Simulation summary

BeLiRbF4 (P3, trigonal) by r²SCAN => volume 13.4 Å³ per atom
Bi2Ag3LiO6 (P6_322, hexagonal) by r²SCAN => net spin moment 0.00 μB per atom
rubidium fluoroborate (F-43m, cubic) by r²SCAN => density 2.89 g/cm^3, E_hull (compound itself excluded from the hull) 35 meV/atom, cohesive energy 4.92 eV/atom
aluminium orthophosphate (I-4, tetragonal) by AFQMC on cohesion (with the RPA's size correction) => cohesive energy from auxiliary-field quantum Monte Carlo 5.91 eV/atom, fraction of the cohesive energy due to electron correlation 32 %
UCsSbO6 (Imma, orthorhombic) by GGA-PBEsol => isochoric thermal pressure coefficient γ_V at 300 K calculated with PBEsol 1.29 MPa/K
AgLuEuTe3 (Cmcm, orthorhombic) by r²SCAN+rVV10 => incompressibility 44 GPa
MnCuF4 (I4/mcm, tetragonal) by GGA-PBE => net spin moment 0.67 μB per atom
Eu6N3Br2F (P-3m1, trigonal) by r²SCAN+rVV10 => volume 20.2 Å³ per atom
TaCuO3 (R-3c, rhombohedral) by vdW-DF-cx => formation enthalpy -2.10 eV/atom
Cd3Ba4O4S3 (P6_3mc, hexagonal) by r²SCAN => volume 24.2 Å³ per atom
CoFe2Ge (F-43m, cubic) by r²SCAN => largest atomic magnetic moment 2.84 μ_B, μ_0M 1.49 T, abs((N_↑ − N_↓)/(N_↑ + N_↓)) at E_F 40 %, energetic preference for ferromagnetism over the lowest-lying alternative ordering 100 meV per magnetic atom [lab value: saturation moment per atom = 1.35 μB (polycrystal, 5 K, SQUID magnetometry at 5 T)]
dimercury oxide (P6_122, hexagonal) by r²SCAN+rVV10 => shear elastic modulus 12 GPa, E 32 GPa
MgScB (P-3m1, trigonal) by r²SCAN => density 2.66 g/cm^3, cohesive energy 4.42 eV/atom, density of states at the Fermi level 0.66 per eV per atom
In2CoSc (Cmcm, orthorhombic) by r²SCAN => volume 19.1 Å³ per atom
Be2TaScB2 (P6_3/mmc, hexagonal) by r²SCAN => formation enthalpy -0.55 eV/atom
GaMn3H (P4mm, tetragonal) by r²SCAN => volume 11.2 Å³ per atom